DFT results

At the r2SCAN level, Pt4Ni5 (I4/m, no. 87) shows a calculated band gap of 0.0 eV.
According to PBEsol+U, Li2MoO4 (lithium molybdate) (Fd-3m, no. 227) has a Poisson's ratio (Hill average) of 0.274, a longitudinal speed of sound in a polycrystal of 5.579 km/s, a transverse speed of sound in a polycrystal of 3.111 km/s and an elastic Debye temperature of 470.1 K.
According to HSE06, La4PS7 (P-4m2, no. 115) has a density of states within about 0.4 eV of the Fermi level of 0.140 states/eV per atom.
According to SevenNet-0 (machine-learned potential), Lu3O8 (P-62m, no. 189) (with the lattice vectors of U3O8) has a lowest optical phonon at the zone centre (negative if imaginary) of -135.5 cm⁻¹.
According to vdW-DF-cx, Sc2CF2 (P-3m1, no. 164) has a bulk modulus of 61 GPa.
At the HSE06+BSE level, K4WO5 (I4) (-1% biaxial strain in the (110) plane) shows a binding energy of the lowest direct exciton of 1.809 eV, an energy of the lowest bright exciton of 3.647 eV and a refractive index at 589 nm with excitons of 1.831.
At the SevenNet-l3i5 (machine-learned potential) level, Ag2BiAsSe4 (Imma, no. 74) (at 3 GPa) shows a volume of 23 Å³/atom.
At the MACE-MPA-0 (machine-learned potential) level, Mg2Ge2As3P (C2) shows an energy of formation of -0.3 eV/atom.
According to r2SCAN, Pt16BiAs (C2/m, no. 12) has an energy of formation of 0.0 eV/atom.
At the EAM (force field) level, WCo3Al2 (P4/mmm, no. 123) (remark: doubtful: it relaxed to a cell whose proportions differ from the given one's by over 8%; without LO-TO splitting) shows a top optical phonon of 291 cm-1.
At the LDA level, MoTaS4 (Pmmn, no. 59) (remark: doubtful: it includes the strain energy of another functional's geometry) shows an energy of formation of -1.1 eV/atom.
At the PET-OMAD-S+D3(BJ) (machine-learned potential) level, In2Al5GaTe4S4 (Cm, no. 8) (+3.6% (100) biaxial strain) shows an energy relative to the unstrained cell of 11.03 meV/atom and a mean in-plane stress, positive in tension of 1.280 GPa.
At the PBEsol level, MnFe2Pt2Ni5 (P4/mmm, no. 123) (+0.5% [100] uniaxial strain) shows a net moment of 1.2 μB/atom.
According to r2SCAN, PbCdSe2 (P4/mmm, no. 123) has a volume of 26 Å³/atom.
At the SevenNet-l3i5 (machine-learned potential) level, LiAgHgSiSe4 (Pc, no. 7) shows a volume of 26 Å³/atom.
According to mBEEF, FeAu3C6N6 (P-31m, no. 162) (remark: doubtful: it includes the strain energy of another functional's geometry) has an energy of formation of 0.4 eV/atom.
According to r2SCAN, MoP2 (Cmc21) (+0.75% uniaxial strain along [100]) has a density of states within about 0.2 eV of the Fermi level of 0.165 states/eV per atom, an energy relative to the unstrained cell of 0.706 meV/atom and a uniaxial stress, positive in tension of 2.025 GPa.
At the r2SCAN+rVV10+SOC level, ZrHfSe2Te2 (P2/m) (-1.5% uniaxial strain along [100]) shows an energy relative to the unstrained cell of 0.705 meV/atom and a uniaxial stress, positive in tension of -0.533 GPa.
According to PBEsol, Mn3TeO6 (R-3) has a refractive index at 193 nm of 2.025 and an extinction coefficient at 193 nm of 1.209.
At the PET-OMat-S (machine-learned potential) level, Nb3V5Ni (Imm2, no. 44) shows an energy of formation of 0.0 eV/atom.
According to r2SCAN, ordered Zr0.8Ti0.2N (C2/m, no. 12) (with the lattice vectors of Zr4TiO5) has a density of states within about 0.2 eV of the Fermi level of 0.374 states/eV per atom.
According to LDA, CuC4N6 (P42/mnm, no. 136) (with the lattice vectors of MnC4N6) has a largest spin moment on one atom of 0.585 μB. As measured, unstrained CuC4N6 (Pnnm) has an ordered moment of 1.05 μB (powder, for Cu).
At the PBEsol level, La5As3 (P63/mcm, no. 193) shows a volume of 28 Å³/atom.
According to PBEsol, Ta8Nb3 (C2/m, no. 12) (at 1.5 GPa) has a calculated band gap of 0.0 eV.